1. TlLiCs2Cl6 (Fm-3m), neutral missing Cl atom, 30-atom cell: r2SCAN maximum spin magnetic moment on a single atom 0.297 μB
2. CoCr3Te4Br4 (P1): r2SCAN+rVV10 maximum spin magnetic moment on a single atom 3.334 μB
3. Ta2CuO6(100) surface (P-1), 7.3 Å film: r2SCAN (remark: not the ground state) maximum spin magnetic moment on a single atom 0.692 μB
4. A-site-ordered spinel Cr4GaCuS8: r2SCAN+rVV10 (remark: not the ground state) maximum spin magnetic moment on a single atom 2.884 μB [measured: ordered moment 2.47 μB (for Cr, 2 K, powder neutron diffraction)]
5. Na2MoF6 (P-31m): r2SCAN maximum spin magnetic moment on a single atom 1.290 μB
6. AuRb2Cl (R-3m), Se incorporated on the Cl sublattice, 1 in 7: EV93 (remark: doubtful: differences from other cells or methods may come from unequal k-meshes, smearings or other settings) maximum spin magnetic moment on a single atom 0.504 μB
7. PuNa5O6 (C2/m): rVV10+U maximum spin magnetic moment on a single atom 1.413 μB
8. Cs2NaMnH6 (P-3m1), (11-20) surface, 6.2 Å film: MS0 maximum spin magnetic moment on a single atom 1.956 μB